DFT results

F substituting for P (5-fold site) in MoP2 in Cmc21 (1 in 24) was studied in HSE06 hybrid DFT, where its density of states within about 0.4 eV of the Fermi energy equals 0.220 states/eV per atom.
Within AM05, Se on the Sb site in Al$_8$PAs$_6$Sb in Pmm2, orthorhombic (substitution level 1/4) (remark: doubtful: it includes the strain energy of another functional's geometry) is found to have a ΔE$_{sub}$ of -0.66 eV.
Within r²SCAN+D3(BJ), a two-dimensional structure of tin(IV) selenide in R$\bar{3}$m, rhombohedral (1-layer slab) is found to have a cleavage energy E$_{cl}$ of 0.27 J/m2.
Within HSEsol, the CrB-type manganese monoboride (001) surface (8.8 Å thin film) is found to have a density of states within about 0.2 eV of the Fermi energy of 0.228 states/eV per atom, a spin polarization ratio near the Fermi energy of -4.79 % and a highest spin magnetic moment among all atomic sites of 3.464 Bohr magnetons.
Within PET-OMat-S (machine-learned potential), a neutral Ag interstitial in intermetallic Y$_4$AuAg$_3$ in P4/mmm, tetragonal (32-atom cell, chemical potentials of the pure elements) is found to have a defect formation enthalpy ΔH$_f$ of 1.55 eV.
Within DD-RSH-CAM, neutral Sr on the Tl site (site 2 of 2) in strontium thallium tin chloride (SrTl$_2$SnCl$_6$) in R3, rhombohedral (simulation box of 30 atoms) (remark: doubtful) is found to have a calculated widest band gap in the vicinity of the Fermi level of 2.760 eV.
Within r2SCAN meta-GGA, Sc on the Ta site (site 3 of 3) in intermetallic Ta$_5$W$_3$ in P4/mmm, tetragonal (substitution level 1/20) is found to have an a of 3.250 Å, a unit-cell parameter c of 13.03 Å, an average distance from the dopant site to its 14 nearest neighbors of 3.033 Å and a change in cell volume per atom of 0.566 %.
Within SCAN+rVV10, the neutral Kr interstitial in H$_4$CoO$_2$Br$_2$ in C2/m, monoclinic (simulation box of 27 atoms) is found to have a total magnetic moment per cell of 9 Bohr magnetons and a highest spin magnetic moment among all atomic sites of 2.630 Bohr magnetons.
Within LDA+SOC, Ga substituting for Zn in UNi4Zn in F-43m (1 in 4) is found to have a density of states within about 0.4 eV of the Fermi energy of 1.302 states/eV per atom.
Within vdW-DF, the intermetallic Rh$_5$Pd (110) surface in P4/mmm, tetragonal (7.6 Å thin film) (remark: doubtful: it includes the strain energy of another functional's geometry) is found to have a surface energy of 2.07 J/m2.
The (110) surface of RuIr5 in P4/mmm (7.6 Å film) was studied in r²SCAN+SOC (remark: doubtful: it includes the strain energy of another functional's geometry), where its surface energy equals 3.17 J/m2.
The (11$\bar{2}$0) facet of rubidium chromium vanadium chloride (RbCrVCl$_6$) in P312, trigonal (6.2 Å thin film) was studied in HSE12s, where its ionization energy equals 7.17 eV.
Within HSE06 hybrid DFT, the intermetallic Mg$_4$Cu$_2$Zn (0001) surface in R$\bar{3}$m, rhombohedral (14.1 Å thin film) is found to have a calculated E$_{gap}$ of 0.00 eV.
SrIrBN in P4/nmm, tetragonal was studied in DFT (PBEsol), where its density of states within about 0.4 eV of the Fermi energy equals 0.422 states/eV per atom.
A neutral B monovacancy (site 2 of 4) in B$_6$N$_5$P in Pmm2, orthorhombic (48-atom cell, chemical potentials of the pure elements) was studied in PET-OMat-S (machine-learned potential), where its defect formation enthalpy ΔH$_f$ equals 4.64 eV.
Within SevenNet-l3i5 (machine-learned potential), A15 V$_3$Pd in Pm$\bar{3}$n, cubic is found to have a K$_0$ of 188 GPa.
Within TASK, the Zr$_3$Ti$_3$SiAs$_2$ (10$\bar{1}$0) surface in P$\bar{6}$2m, hexagonal (6.0 Å thin film) is found to have a density of states within about 0.2 eV of the Fermi energy of 0.884 states/eV per atom.
Within HISS, the intermetallic MgRuNiGa (110) surface in F$\bar{4}$3m, cubic (4.2 Å thin film) is found to have a work function of 3.78 eV.
Experiment gives Na2CrF4 (P21/c) a = 3.348 Å (single crystal, single-crystal X-ray diffraction, on the paper's own axes). sodium chromium fluoride (Na$_2$CrF$_4$) in P2$_1$/c, monoclinic was studied in HSE06 hybrid DFT, where its a equals 3.384 Å, its lattice constant b equals 9.515 Å and its unit-cell parameter c equals 5.682 Å.
Within HSE06 hybrid DFT, a neutral O vacancy in MgYSc2O in P4/mmm (30-atom cell) is found to have a density of states within about 0.4 eV of the Fermi energy of 0.607 states/eV per atom.
Pd on the Co site in intermetallic Be$_4$CoAl in F$\bar{4}$3m, cubic (substitution level 1/8) was studied in r2SCAN meta-GGA, where its total magnetic moment per cell equals 1 Bohr magnetons and its highest spin magnetic moment among all atomic sites equals 0.165 Bohr magnetons.
A 2D sheet of MnC2O6 in R-3 (thickness of 4 layers) was studied in r2SCAN meta-GGA, where its highest spin magnetic moment among all atomic sites equals 2.694 Bohr magnetons.
RbK2PtO4 in No. 119 was studied in WC (remark: doubtful: it includes the strain energy of another functional's geometry), where its formation enthalpy equals -1.16 eV atom⁻¹.
Within r2SCAN meta-GGA, the (11-20) surface of Pt2Pd7 in P-31m (4.8 Å film) is found to have a work function of 5.34 eV.